compound, space group, system, method, remark, result, expt.
magnesium zinc oxide MgZnO2, R-3m, "N_O defect, 1 in every 14 substituted", LAK, doubtful: it includes the strain energy of another functional's geometry, substitution energy 5.54 eV, -
In4Ga2P3As3, P1, "neutral As-on-Ga antisite (next to 1 As and 3 P), 24-atom cell, from the pure elements", DFT (PBE), doubtful, formation energy 1.72 eV, -
In2Ga2Se3Te, R3m, "Ga_i^{0} defect, 32-atom simulation cell, with respect to the elemental phases", PBE+D3, doubtful: it includes the strain energy of another functional's geometry, formation energy 1.32 eV, -
tantalum lead selenide TaPbSe2, P-6m2, "(11-20) surface plane, d_slab = 3.5 Å", DFT (PBE), -, surface energy 0.70 J/m2, -
GaAlNP, P3m1, -, DFT (PBEsol), without LO-TO splitting, highest zone-center phonon 543 cm-1, -
Ga2AlBN4, Pm, -, DFT (PBEsol), -, calculated widest gap near the Fermi level 2.483 eV; calculated gap between filled and empty levels 2.483 eV, -
titanium tantalum carbide TiTaC2, R-3m, "Cl_C defect, 1 in every 14 substituted", SCAN, -, density of states within about 0.4 eV of the Fermi level 0.275 states/eV per atom, -
indium gallium aluminum oxide InGaAl2O6, Cm, -, DFT (PBEsol), -, lattice constant a 12.32 Å; lattice constant b 3.067 Å; lattice constant c 5.890 Å, -
indium gallium zinc oxide InGaZnO4, R3m, "V_O^{0} defect (next to 1 Ga and 3 In), 28-atom simulation cell, with respect to the elemental phases", MACE-MPA-0 (machine-learned potential), -, formation energy 4.59 eV, -
Ge3N4, I-43d, "C_N defect, 1 in every 16 substituted", DFT (PBE), -, substitution energy 2.04 eV, -
Ca2NCl, P-3m1, "S_N defect, 1 in every 9 substituted", SevenNet-l3i5 (machine-learned potential), -, substitution energy -1.47 eV, -
Ba2ZnS3, Pnma, -, GLLB-SC, -, calculated band gap 3.91 eV, "band gap = 3.18 eV (powder, optical absorption spectrum)"
Bi2Sb2Se3S3, Cm, -, SevenNet-l3i5+D3(BJ) (machine-learned potential), -, bulk modulus 32 GPa, -
TaMoS2Se2, P-6m2, -, PBE+D3(BJ), -, lattice constant a 3.285 Å; lattice constant c 12.36 Å, -
intermetallic NiAl3, C2/m, "(0 1 0) surface plane, d_slab = 5.6 Å", DFT (LDA), -, work function 4.41 eV, -
titanium tantalum silicide TiTaSi2, Immm, -, DFT (PBE), -, formation energy -0.40 eV/atom, -
molybdenum cobalt nickel silicide MoCoNiSi3, R3m, "(11-20) surface plane, d_slab = 5.7 Å", DFT (PBE), -, density of states within about 0.2 eV of the Fermi level 0.728 states/eV per atom, -
WAsBr, -, "sheet, under +2% of biaxial strain in its plane", DFT (PBEsol), -, calculated widest gap near the Fermi level 0.813 eV; calculated gap between filled and empty levels 0.813 eV, -
Ge4H, -, freestanding sheet, DFT (PBEsol), -, ionization potential 4.40 eV, -
MgCdZn3O5, R3m, "Ga substituting for Cd, 1 in 4", PET-MAD-S 1.6 (machine-learned potential), -, substitution energy -2.18 eV, -
Sn3Ge2, Cm, "neutral Ge vacancy (site 2 of 4), 30-atom cell, Ge-rich", DFT (LDA), doubtful: it includes the strain energy of another functional's geometry, formation energy 1.55 eV, -
rhenium tungsten sulfide ReWS4, Pm, "freestanding sheet, 1 ML", LDA (VWN), -, density of states within about 0.2 eV of the Fermi level 0.491 states/eV per atom, -
tantalum phosphide TaP, P-6m2, -, DFT (LDA), doubtful: it includes the strain energy of another functional's geometry, formation energy -1.02 eV/atom, -
SiS2, -, "Ga_Si defect in a sheet, 1 in every 8 substituted", DFT (PBE), -, substitution energy 1.51 eV, -
pyrite-type TiO2, -, -, DFT (PBE), -, volume 9.8 Å³/atom, TiO2 (P42/mnm): volume = 10.39 Å³/atom (diffraction)
zirconium tin sulfide ZrSnS4, Imma, -, MACE-MPA-0+D3(BJ) (machine-learned potential), -, shear modulus (Hill average) 24.80 GPa; Young's modulus (Hill average) 64.03 GPa; Poisson's ratio (Hill average) 0.291; longitudinal speed of sound in a polycrystal 4.548 km/s; transverse speed of sound in a polycrystal 2.469 km/s; elastic Debye temperature 288.3 K, -
cadmium telluride CdTe, I-4m2, "In_Cd defect, 1-in-16 doping, with +0.75% equibiaxial strain parallel to (001)", hybrid DFT (HSE06), -, net spin moment of the cell 0.997 μB; largest spin moment on one atom 0.098 μB, -
indium gallium nitride In3GaN4, Cm, "(0 1 0) surface plane, d_slab = 6.9 Å", optB88-vdW, -, ionization potential 5.53 eV, -
Mg8S7Se, P3m1, "neutral Mg vacancy (site 7 of 8), 48-atom cell", AM05, -, net spin moment of the cell 1.915 μB; largest spin moment on one atom 0.455 μB, -
magnesium calcium tin sulfide Mg2CaSn2S5, I4/mmm, "(1 0 0) surface plane, d_slab = 8.0 Å", DFT (PBE), -, mean distance to the nearest neighbour 2.591 Å; distance between the film's outermost nuclei 7.078 Å; shortest distance between two atoms 2.438 Å, -
Fe6Sn3SiGe2, P3m1, -, LAK, doubtful: it includes the strain energy of another functional's geometry, formation energy 0.31 eV/atom, -
NbFeSb half-Heusler, -, "(1 1 0) surface plane, d_slab = 8.4 Å", DFT (PBE), doubtful, work function 4.14 eV, -